DFT results

| Formula | Space group | Case | Theory | Remark | Magnetic moment per atom [Bohr magnetons per atom] | measured |
|---|---|---|---|---|---|---|
| Co2Pt2SiGe | P-6m2 | - | r2SCAN | - | 0.52 | - |
| CsVBr3 | P63/mmc | ferromagnetic | PW91 | - | 0.45 | - |
| CuPbF6 | P-1 | +1.5% shear deformation between [001] and [100] | PBEsol | - | 0.12 | - |
| FePtPdNi | Pmm2 | +3.6% biaxial strain in the (001) plane | PBE | - | 1.13 | - |
| KFeSe2 | C2/c | -3% isotropic strain within the (001) plane | PBE | not the ground state | 0.71 | - |
| CoFeNi | P3m1 | - | PBEsol | - | 1.57 | Fe0.3333Co0.3333Ni0.3333 (alloy, Fm-3m): saturation moment per atom 1.7 μB (5 K, SQUID magnetometry) |
| Mg8Fe4B | Fd-3m | - | PBE | - | 0.61 | - |
| Cs2MoNaF6 | Fm-3m | ε_biax = +2.4% in the (111) plane, all other strains zero | HSE06@PBE | - | 0.30 | - |
| MgMnRu3O8 | P63mc | - | r2SCAN | - | 0.00 | - |
| MoV3Se8 | C2/m | -0.8% isotropic strain within the (001) plane | LDA | - | 0.21 | - |
| AgAuReCl6 | R3 | - | LDA | - | 0.33 | - |
| MnSiSb2 | P3m1 | +3% isotropic strain within the (0001) plane | PBEsol | - | 0.91 | - |
| VMn4Al8 | I4/mmm | - | PBE | - | 0.56 | - |
| RuBiFe2O6 | R3 | - | PBE+U | - | 0.09 | - |
| LaCrO2S | P4/mmm | - | RPBE | not the ground state | 0.60 | - |
| MnNi4B2Ge | I4/mcm | - | PBE | - | 0.34 | - |